Computed values

Rb2AgScF6 (Fm-3m) (gap: HSE06, wavelength: 193, thickness: 500) was studied in r²SCAN with independent particles and HSE06's gap, at long wavelengths, where its long-wave refractive index by independent particles equals 1.51 and its long-wave birefringence by independent particles equals 0.000.
Sr3Ga2O6 (I4/mmm) (temperature: 300, grain: 20) was studied in r²SCAN, where its lattice thermal conductivity in its best direction at 300 K by the Boltzmann equation in r2SCAN equals 6.22 W/(m K), its mean lattice thermal conductivity with one isotope of each element at 300 K by the Boltzmann equation in r2SCAN equals 5.67 W/(m K), its share of the heat-carrying phonons' scattering that is by four-phonon collisions at 300 K by the Boltzmann equation in r2SCAN equals 7.1 %, its free path beyond which half of the heat is carried at 300 K by the Boltzmann equation in r2SCAN equals 16.8 nm, its lattice thermal conductivity along a at 300 K by the Boltzmann equation in r2SCAN equals 6.22 W/(m K) and its lattice thermal conductivity along b at 300 K by the Boltzmann equation in r2SCAN equals 6.22 W/(m K).
Sc2V3O8 (C2/m) was studied in r²SCAN, where its bulk modulus equals 189 GPa.
Te2O5 (P21) was studied in Boltzmann equation in r²SCAN, where its share of the lattice thermal conductivity that is tunnelling between modes at 300 K by the Boltzmann equation in r2SCAN equals 3.16 %, its ratio of the best direction's lattice thermal conductivity to the worst's at 300 K by the Boltzmann equation in r2SCAN equals 3.05, its lattice thermal conductivity in its worst direction at 300 K by the Boltzmann equation in r2SCAN equals 3.00 W/(m K), its mean width of the phonons, as a share of their frequency, at 300 K by the Boltzmann equation in r2SCAN equals 1.55 %, its mean lattice thermal conductivity at 300 K by the Boltzmann equation in r2SCAN equals 6.42 W/(m K) and its mean lattice thermal conductivity in r2SCAN at 300 K in grains of 20 nm equals 2.47 W/(m K).
Within r²SCAN, YAlTeO6 (P312) is found to have a density of 5.28 g/cm³, an energy above competing phases of -11 meV/atom and a cohesive energy of 5.60 eV/atom.
Within r²SCAN, In3S4 (Fd-3m) is found to have a phonon-limited resistivity at 300 K along the best direction in r2SCAN, with any correction for spin-orbit coupling of 145.25 μΩ cm.
Within GGA-PBEsol, Bi2WO6 (Pca21) is found to have a static dielectric constant of 39.7. In experiments on Bi2WO6 (Pca21), the static permittivity is 60 (russellite, 298 K).
Sr2OTe(001) surface (P4/nmm) was studied in r²SCAN+rVV10, where its surface energy equals 0.40 J/m2.
Be2Sn2As3P (C2) was studied in r²SCANh, of the electrons alone, at long wavelengths, where its birefringence equals 0.103 and its refractive index equals 3.219.
Tm5Hg2Te2 (Cmce) was studied in r²SCAN+rVV10, where its density equals 10.56 g/cm³, its energy above competing phases equals -11 meV/atom and its states at Fermi level equals 0.42 per eV per atom.
Ba7Pd5 (C2/m) was studied in r²SCAN, where its density equals 5.61 g/cm³, its energy above competing phases equals 38 meV/atom, its cohesive energy equals 3.38 eV/atom and its states at Fermi level equals 0.50 per eV per atom.
Within r²SCAN+rVV10, PtIrTe3 (R-3m) is found to have a formation energy of -0.33 eV/atom.
Within AMSET without the carriers' screening of phonons (r²SCAN's bands fitted to HSE06's, with spin-orbit coupling), MgCdZn2O4 (Pc) (temperature: 900, bands: hse06, carriers: electrons, doping: 19) is found to have a Seebeck coefficient with 10¹⁹ electrons per cm³ at 900 K by AMSET of -269 μV/K, a peak power factor with electrons at 900 K by AMSET of 3.2 μW/(cm K²), a peak power factor with electrons at 900 K by AMSET along the best axis of 3.2 μW/(cm K²), a ratio of the best axis's peak power factor with electrons at 900 K by AMSET to the worst axis's at that doping of 1.0 and a peak figure of merit with electrons at 900 K for an assumed lattice of 0.23.
Within r²SCAN+rVV10, Ba2Cd3In (Cm) is found to have a shear modulus of 12 GPa and a Young's modulus of 32 GPa.
KGd2AgS4 (Cmcm) was studied in r²SCAN, where its formation energy equals -1.83 eV/atom.
Within r²SCAN, YCu4Zn2(112) surface (I4/mmm) is found to have a work function of 3.80 eV.
chalcopyrite MgSiAs2 (I-42d) was studied in r²SCAN, where its computed least direct gap equals 1.53 eV. Experiment gives MgSiAs2 (I-42d) a band gap of 1.83 eV.
Within r²SCAN, at 300 K with vibrations, Sc2ZrN3 (I4/mmm) is found to have a volume at 300 K with vibrations by r2SCAN of 11.70 Å³ per atom.
Within r²SCAN+rVV10, Zr7N8 (P-1) is found to have a volume of 12.6 Å³/atom.
Zr4Ir(210) surface (I4/m) was studied in r²SCAN, where its work function equals 3.97 eV.
Ti3GeO8 (P2/m) (temperature: 300, grain: 20, mass of: Ge, mass: 47.9) was studied in Boltzmann equation in the hybrid HSE06, with Ge's mass set to 47.9, where its mean lattice thermal conductivity at 300 K by the Boltzmann equation in HSE06, with one element's mass changed equals 5.47 W/(m K), its lattice thermal conductivity in its best direction at 300 K by the Boltzmann equation in HSE06, with one element's mass changed equals 8.16 W/(m K), its lattice thermal conductivity in its worst direction at 300 K by the Boltzmann equation in HSE06, with one element's mass changed equals 3.77 W/(m K), its ratio of the best direction's lattice thermal conductivity to the worst's at 300 K by the Boltzmann equation in HSE06, with one element's mass changed equals 2.17, its mean lattice thermal conductivity with one isotope of each element at 300 K by the Boltzmann equation in HSE06, with one element's mass changed equals 5.48 W/(m K) and its mean width of the phonons, as a share of their frequency, at 300 K by the Boltzmann equation in HSE06, with one element's mass changed equals 6.01 %.
Within r²SCAN, MnOs (Pm-3m) is found to have a magnetic moment of 1.51 μB/atom.
W3CrB4 (Amm2) was studied in r²SCAN, where its volume equals 10.0 Å³/atom.
Within r²SCAN+rVV10, Bi2In2Se5 (P-3m1) is found to have a density of 6.54 g/cm³, an energy above competing phases of 14 meV/atom and a cohesive energy of 3.18 eV/atom.
Ag2BeSiTe4 (I-4) was studied in r²SCAN, where its lattice thermal conductivity in its best direction at 300 K by the Boltzmann equation in r2SCAN equals 1.65 W/(m K).
Within HSE06, on the structure from r²SCAN+rVV10, Bi2SiO5 (Cmc21) is found to have an electronic permittivity in HSE06 of 4.43.
Na6Hf2O7 (P-1) was studied in r²SCAN, where its magnetic moment equals 0.00 μB/atom.
CdGa4As4S(11-4) surface (Cm) was studied in r²SCAN, where its surface energy equals 0.64 J/m2.
Within r²SCAN, Y4ThN5 (I4/m) is found to have a computed band gap of 0.00 eV.
Zr3NbC4 (R-3m) was studied in r²SCAN, where its resistivity at 300 K of a square wire 8 nm wide in r2SCAN, with any correction for spin-orbit coupling equals 59.2 μΩ cm, its Drude lifetime of the electrons at 300 K in r2SCAN, with any correction for spin-orbit coupling equals 7.4 fs, its phonon-limited resistivity at 77 K by Ziman's formula in r2SCAN, with any correction for spin-orbit coupling equals 3.65 μΩ cm, its plasma energy in r2SCAN, with any correction for spin-orbit coupling equals 4.24 eV, its rise of the phonon-limited resistivity with temperature at 300 K in r2SCAN, with any correction for spin-orbit coupling equals 0.447 % per K and its ratio of the highest to the lowest resistivity by direction in r2SCAN, with any correction for spin-orbit coupling equals 1.03.
HoVO3 (Pnma) was studied in r²SCAN+U, where its bulk modulus equals 206 GPa.
SrRh4Si3 (P4/mmm) was studied in r²SCAN, from the Fermi surface, where its mean plasma frequency equals 4.26 eV.